Formula  System  Method  Bulk resistivity at room temperature [uOhm cm]  lab value
AlB2-type B2Y  +2% uniaxial strain along [11-20]  DFT-PBEsol  14  unstrained B2Y (P6/mmm): resistivity = 39 μΩ cm (300 K)